Simulation summary

With r2SCAN meta-GGA, we obtain for tetragonal Cs2CaI4 (I4/mmm, no. 139) (ε_biax = -0.8% in the (001) plane) (remark: without LO-TO splitting) a highest phonon wavenumber at q = 0 (without LO–TO splitting) of 198 cm-1. Calculations on Nb2MoO8 (P1) with SevenNet-l3i5 (machine-learned potential) (remark: without LO-TO splitting) yield a highest phonon wavenumber at q = 0 (without LO–TO splitting) of 870 cm-1. With PET-OMAD-S (machine-learned potential), we obtain for monoclinic InAl3N4 (Pm, no. 6) (remark: without LO-TO splitting) a highest phonon wavenumber at q = 0 (without LO–TO splitting) of 766 cm-1. With PET-MAD-S 1.6 (machine-learned potential), we obtain for rhombohedral Sc2GaAl3 (R-3m, no. 166) (remark: without LO-TO splitting) a highest phonon wavenumber at q = 0 (without LO–TO splitting) of 457 cm-1. Calculations on tetragonal ScPtPd2 (P4/mmm, no. 123) with DFT (PBEsol) (remark: without LO-TO splitting) yield a highest phonon wavenumber at q = 0 (without LO–TO splitting) of 222 cm-1. With DFT (PBEsol), we obtain for tetragonal SrHgIn2Ge (I4mm, no. 107) (remark: without LO-TO splitting) a highest phonon wavenumber at q = 0 (without LO–TO splitting) of 190 cm-1. With rVV10, we obtain for rhombohedral H4SnNCl3 (R3, no. 146) (at p = 1.5 GPa) (remark: without LO-TO splitting) a highest phonon wavenumber at q = 0 (without LO–TO splitting) of 3295 cm-1. With r2SCAN meta-GGA, we obtain for CaLaPdZn2 (Imm2) (remark: without LO-TO splitting) a highest phonon wavenumber at q = 0 (without LO–TO splitting) of 228 cm-1. With r2SCAN meta-GGA, we obtain for beta-silicon nitride (ε_biax = +1% in the (0001) plane) (remark: without LO-TO splitting) a highest phonon wavenumber at q = 0 (without LO–TO splitting) of 1050 cm-1. When unstrained Si3N4 (P63/m) is measured, the highest zone-centre phonon is 1047 cm⁻¹ (Raman). Calculations on cubic RuPt (Pm-3m, no. 221) with DFT (PBEsol) (remark: without LO-TO splitting) yield a highest phonon wavenumber at q = 0 (without LO–TO splitting) of 172 cm-1. Calculations on tetragonal Ag2ScBO4 (I-4, no. 82) with DFT (PBEsol) (remark: without LO-TO splitting) yield a highest phonon wavenumber at q = 0 (without LO–TO splitting) of 848 cm-1. Calculations on TiRhCu (C2/c) with DFT (PBEsol) (remark: without LO-TO splitting) yield a highest phonon wavenumber at q = 0 (without LO–TO splitting) of 288 cm-1.